rhombohedral BaTiO3 (R3m)
functional: GW (G0W0 from PBEsol)
computed direct band gap: 4.278 eV
experiment: BaTiO3 (tetragonal, P4mm): smallest direct gap = 3.05 eV (single crystal, 298 K, from k^2 extrapolation, optical absorption edge)

W3MoSe4Te4 (Pm), +2.4% shear strain between [001] and [010]
functional: LAK
remark: doubtful: the gap is so narrow that the bands may be crossed or inverted
computed direct band gap: 0.121 eV

Cu2WS2Se2 (P2), +4.5% uniaxial strain along [010]
functional: B3LYP
computed direct band gap: 2.726 eV

W₂S₃Te (Imm2)
functional: optB88-vdW
computed direct band gap: 0.727 eV

CuAu-ordered AlGaAs2 (P-4m2)
functional: DFT-PBEsol
computed direct band gap: 0.994 eV

AlGaPSb (I2₁2₁2₁), +3.6% shear strain between [100] and [001]
functional: PBE0@PBE
computed direct band gap: 1.578 eV

aluminum antimonide, at 4.5 GPa
functional: DFT (LDA)
computed direct band gap: 1.841 eV
experiment: AlSb (zincblende, F-43m) at ambient pressure: smallest direct gap = 2.3 eV (295 K, critical point E0, electroreflectance)

Si₂CO₆ (C2)
functional: PBE0@PBE
computed direct band gap: 8.883 eV

Zn₂CdMgSe₄ (Cm)
functional: DFT-r2SCAN
computed direct band gap: 1.876 eV

barium disilicide (Pnma)
functional: DFT-PBEsol
computed direct band gap: 0.725 eV
experiment: BaSi2 (Pnma): smallest direct gap = 1.39 eV (film, 500 nm, 295 K, direct absorption edge from photocurrent spectrum)

cubic PbTiO3 (Pm-3m), started as Pm-3m
functional: PBEsol0
computed direct band gap: 3.398 eV

Sn2GeSiO8 (Cmm2), +3% biaxial strain in the (010) plane, other dimensions held
functional: HSE03
computed direct band gap: 1.975 eV

Zn₂SSe (P3m1)
functional: DFT-HSE06
computed direct band gap: 2.749 eV

α-lithium oxide, +2% biaxial strain in the (111) plane
functional: GW (G0W0 from PBE)
computed direct band gap: 7.618 eV

Mg₇SeTe₆ (R3̄m)
functional: PBEsol+D3(BJ)
computed direct band gap: 1.058 eV

HfSi₅N₈ (I4̄)
functional: LAK
computed direct band gap: 4.391 eV

weberite-type TaY₃O₇ (C222₁)
functional: DFT-PBE
computed direct band gap: 3.861 eV

TlSe-type thallium indium ditelluride (I4/mcm)
functional: GLLB-SC
computed direct band gap: 0.976 eV

zinc-blende beryllium sulfide, -1.5% uniaxial strain along [001]
functional: HSE06@PBE
computed direct band gap: 6.809 eV

GaAlSb2 (Cm), +2.4% uniaxial strain along [100]
functional: HSE06@PBE
computed direct band gap: 1.153 eV

Pb2MgBr6 (P-3m1)
functional: HSE06@PBE
computed direct band gap: 3.864 eV

K₂ClBr (P4/mmm), at 4.5 GPa
functional: GW (G0W0 from PBE)
computed direct band gap: 7.713 eV

Na₂Ge₂Se₅ (Cmcm)
functional: DFT-HSE06
computed direct band gap: 2.696 eV

Al₄ScYN₆ (Cm)
functional: PBEsol0
computed direct band gap: 4.588 eV

In2GeSiO7 (Cm)
functional: PBE0@PBE
computed direct band gap: 5.032 eV

beta-Mg3As2 (P-3m1)
functional: PBE+D3(BJ)
computed direct band gap: 1.072 eV
experiment: Mg3As2 (cubic, Ia-3): band gap = 2.6 eV

AlSc₃O₆ (R3)
functional: DFT-r2SCAN
computed direct band gap: 5.025 eV

Hf₂Ba₂N₃Cl₃ (P4̄m2)
functional: HSE06@PBE
computed direct band gap: 1.455 eV

InGaAl2N4 (I-4), +2.4% uniaxial strain along [100]
functional: GW (G0W0 from PBE)
computed direct band gap: 3.378 eV

indium monotelluride (P6₃/mmc), +1.5% uniaxial strain along [11-20]
functional: PBE0
computed direct band gap: 1.409 eV
experiment: InTe (P63/mmc): band gap = 1.8 eV (film, 2 layers, scanning tunnelling spectroscopy)

niobium pentachloride (P2₁/c)
functional: DFT-HSE06
computed direct band gap: 3.286 eV
experiment: NbCl5 (C2/m): band gap = 2.7 eV

MgZnSe2 (P3m1)
functional: HSE06@PBE
computed direct band gap: 2.689 eV